Calculated properties

* nickel palladium chloride NiPdCl4 (P21/m, #11): r2SCAN+U+rVV10 density 4.06 g cm⁻³, decomposition energy ΔEd (compound minus competing phases) 37 meV/atom
* tetragonal spinel cobalt manganite: HSE06 Eg (HSE06) 1.83 eV
* Ba2 Cl1 N1 (R-3m, #166): HSE06 theoretical E_gap 1.89 eV
* cesium hexachloroantimonate (CsSbCl6) (R-3m, #166): r2SCAN+rVV10 magnetic moment per atom 0.00 μB per atom
* CsRbTa2O6 (C2/m): HSE06 theoretical E_gap 5.15 eV
* lanthanum yttrium sulfide (LaYS3) (Cmcm, #63): r2SCAN cell volume per atom 24.6 Å³/atom
* rubidium aluminum molybdenum iodide RbAlMoI7 (Cmc21, #36): r2SCAN+rVV10 maximum local magnetic moment 2.15 μ_B, spontaneous magnetization 0.00 T, ferromagnetic stabilization energy relative to the lowest competing magnetic order -214 meV per magnetic atom
* lithium thallium bromide Li3Tl3Br10 (P-1, #2): HSE06 theoretical minimum direct band gap 2.60 eV
* cesium platinum boride Cs2Pt2B (I4/mmm, #139): r2SCAN majority-minus-minority spin polarisation of the current 0.0 %
* RbPO2F2 (Pnma): r2SCAN theoretical minimum direct band gap 6.20 eV
* Ca2 N1 Sb1 Sr1 (P4/mmm, #123): r2SCAN theoretical minimum direct band gap 0.56 eV
* niobium nickel antimonide Nb3Ni4Sb4 (P-43m, #215): r2SCAN maximum local magnetic moment 0.23 μ_B, spontaneous magnetization 0.07 T, modulus of the electron spin polarization P(EF) 32 %, ferromagnetic stabilization energy relative to the lowest competing magnetic order 2 meV per magnetic atom
* intermetallic LaPdBi (P63mc, #186): r2SCAN+rVV10 cell volume per atom 26.0 Å³/atom
* magnesium iron chromium oxide MgFe2Cr3O8 (R-3m, #166): PBE+U maximum local magnetic moment 3.69 μ_B, spontaneous magnetization 0.00 T, ferromagnetic stabilization energy relative to the lowest competing magnetic order -82 meV per magnetic atom
* Ti6ZnGa (Fm-3m): r2SCAN maximum local magnetic moment 0.57 μ_B, spontaneous magnetization 0.00 T, modulus of the electron spin polarization P(EF) 0.0 %, ferromagnetic stabilization energy relative to the lowest competing magnetic order -13 meV per magnetic atom
* W3BP2 (Cmcm): PBE theoretical E_gap 0.00 eV
* Ge1 Hf2 O6 (C2/c, #15): r2SCAN formation enthalpy -3.14 eV per atom
* cesium cobalt fluoride Cs2Co3F12 (C2/m, #12), transition: Curie: r2SCAN+U fit to orders paramagnetic Curie temperature θp by total-energy mapping of magnetic orders -43 K
* As1 K1 Mn4 Se3 (I4mm, #107): r2SCAN+rVV10 maximum local magnetic moment 4.03 μ_B, spontaneous magnetization 0.00 T, modulus of the electron spin polarization P(EF) 0.0 %, ferromagnetic stabilization energy relative to the lowest competing magnetic order -371.9 meV per magnetic atom
* Rb2CuF4 (Cmce): r2SCAN cell volume per atom 17.1 Å³/atom
* lithium beryllium aluminum nitride LiBe4AlN4 (P2/m, #10): r2SCAN formation enthalpy -1.21 eV per atom
* Sr8Mn2FeN8 (C2/m): r2SCAN theoretical E_gap 0.00 eV
* palladium(II) fluoride (PdF2) (I41/amd, #141): PBE0 cell volume per atom 15.5 Å³/atom; vs experiment: PdF2 (P42/mnm): volume = 13.87 Å³/atom (diffraction)
* Be2 C1 N3 Rb1 (Amm2, #38): HSE06 theoretical minimum direct band gap 2.74 eV
* Cl2 K1 O2 Os1 (C2221, #20): r2SCAN magnetic moment per atom 0.00 μB per atom
* InThSe3 (P-3m1): r2SCAN+rVV10 formation enthalpy -1.38 eV per atom
* α-tellurium monoiodide (P-1, #2): r2SCAN+rVV10 magnetic moment per atom 0.00 μB per atom
* thallium silver sulfide TlAgS (Cmcm, #63): r2SCAN+rVV10 formation enthalpy -0.23 eV per atom; vs experiment: TlAgS (Pnma): formation enthalpy = -72.91 kJ/mol (298 K, EMF)
* barium manganese tin arsenide Ba2Mn2SnAs4 (P-4m2, #115): r2SCAN+rVV10 density 5.75 g cm⁻³, E_coh 3.88 eV per atom
* calcium aluminum germanide CaAl2Ge2 (P-3m1, #164): PBE formation enthalpy -0.39 eV per atom
* intermetallic MnGaAl (P4/nmm, #129): r2SCAN cell volume per atom 14.5 Å³/atom
* nickel thallium bismuth antimonide Ni2TlBi2Sb (P63/mmc, #194), spin-restricted: r2SCAN cell volume per atom 23.8 Å³/atom